Within rev-vdW-DF2, trigonal Zn3MgI8 (P-3m1, no. 164) is found to have an elastic tensor component C33 of 24.67 GPa, an elastic tensor component C44 of 5.35 GPa, a highest phonon frequency at q = 0 for the cell used in the calculation of 221.9 cm^-1, an energy relative to the composition-weighted average of MgI2 and ZnI2 in their P-3m1 forms of 3.518 meV atom⁻¹ and a Poisson's ratio (Voigt–Reuss–Hill average) of 0.289.
the B1 TiC(001) surface (13.0 Å film) was studied in GGA-PBEsol, where its electron work function equals 4.63 eV. As measured, it has a work function of 3.8 eV ((001) face, experiment quoted from Oshima et al.).
the rhombohedral PdBeF6(11-20) surface (R-3, no. 148) (4.8 Å film) was studied in GGA-PBE, where its average nearest-neighbor distance equals 1.701 Å, its separation of the film's two opposite outermost atomic planes equals 4.409 Å and its closest atom–atom distance equals 1.535 Å.
tetragonal BiLaNaI (P4/mmm, no. 123) was studied in GGA-PBE, where its lattice parameter along the a axis equals 4.656 Å and its unit cell dimension c equals 6.692 Å.
Within PET-OMat-S (machine-learned potential), SrCuZnGe2 (I-4m2) is found to have an elastic tensor component C44 of 33.61 GPa.
Within PW91, the tetragonal ReAgO4(001) surface (I41/a, no. 88) (5.8 Å film) (remark: doubtful: it includes the strain energy of another functional's geometry) is found to have a surface energy σ of 0.19 J m⁻².
monoclinic ZrHf2Se4Te2 (C2/m, no. 12) was studied in LDA, where its DOS near E_F (about ±0.2 eV) equals 0.181 states/eV per atom.
Within GGA-PBEsol, a neutral H interstitial in tetragonal ZnTe (I-4m2, no. 119) (under +1.6% of biaxial strain in the (001) plane, 32-atom cell, Te-rich) is found to have an energy of formation of 1.86 eV.
Ga incorporated on the Cd sublattice in tetragonal CdAs2 (I4122, no. 98) (1 in 8) was studied in GGA-PBEsol, where its substitutional energy equals 0.20 eV.
A neutral Al vacancy (next to 11 Al and 1 Ni) in triclinic Al7Ni (P-1, no. 2) (32-atom cell, Ni-rich) was studied in GGA-PBE (remark: doubtful: it includes the strain energy of another functional's geometry), where its energy of formation equals 0.37 eV.
Within GGA-PBE, the monoclinic Ti2HfSi3C6(010) surface (Cm, no. 8) (4.8 Å film) is found to have an average nearest-neighbor distance of 1.900 Å, a separation of the film's two opposite outermost atomic planes of 3.455 Å and a closest atom–atom distance of 1.810 Å.
Within GGA-PBE, orthorhombic Zr3Hf2N5 (Immm, no. 71) is found to have a DOS near E_F (about ±0.4 eV) of 0.302 states/eV per atom.
A two-dimensional crystal of orthorhombic SnO (Pnma, no. 62) (4 layers) was studied in HSE06, where its E_vac − E_CBM equals 2.96 eV. In the lab, SnO (P4/nmm) shows an electron affinity of 3.8 eV (printed film about 4 nm thick, UPS).
Within EAM (force field), the tetragonal Al2CuAg(110) surface (P4mm, no. 99) (7.9 Å film) is found to have a surface energy σ of 1.13 J m⁻².
monoclinic Zn2K9Cs3Se8 (Cm, no. 8) was studied in PET-OMat-S (machine-learned potential), where its formation enthalpy equals -1.07 eV per atom.
The (110) surface of Mg2AgZn (Fm-3m) (14.1 Å film) was studied in GGA-PBE, where its surface energy σ equals 0.74 J m⁻².
A two-dimensional crystal of B4P3N was studied in HSE06, where its E_vac − E_VBM equals 5.65 eV.
Within PBE+D3(BJ), a neutral W antisite on the Ti site in hexagonal TiWS2Te2 (P-6m2, no. 187) (24-atom cell) is found to have a net spin magnetisation per cell of 2.247 Bohr magnetons and a maximum local spin moment of 0.597 Bohr magnetons.
the orthorhombic NbAlO4(010) surface (Cmmm, no. 65) (13.2 Å film) was studied in GGA-PBE, where its E_vac − E_CBM equals 5.37 eV.
The (11-20) surface of CoAg (R-3m) (4.1 Å film) was studied in EAM (force field), where its surface energy σ equals 1.43 J m⁻².
the orthorhombic Fe2Mn(001) surface (Fmmm, no. 69) (18.1 Å film) was studied in GGA-PBE, where its magnetization M equals 1.75 μB per atom.
Sc incorporated on the Nb sublattice in hexagonal CuNb (P63/mmc, no. 194) (1 in 16) was studied in GGA-PBEsol, where its DOS near E_F (about ±0.4 eV) equals 0.873 states/eV per atom.
Within SevenNet-l3i5 (machine-learned potential), tetragonal CoFeCr4B4 (P4/m, no. 83) is found to have a formation enthalpy of -0.46 eV per atom.
Within PET-MAD-S 1.6 (machine-learned potential), the monoclinic NbTaSe3(010) surface (P21/m, no. 11) (6.9 Å film) is found to have a surface energy σ of 0.82 J m⁻².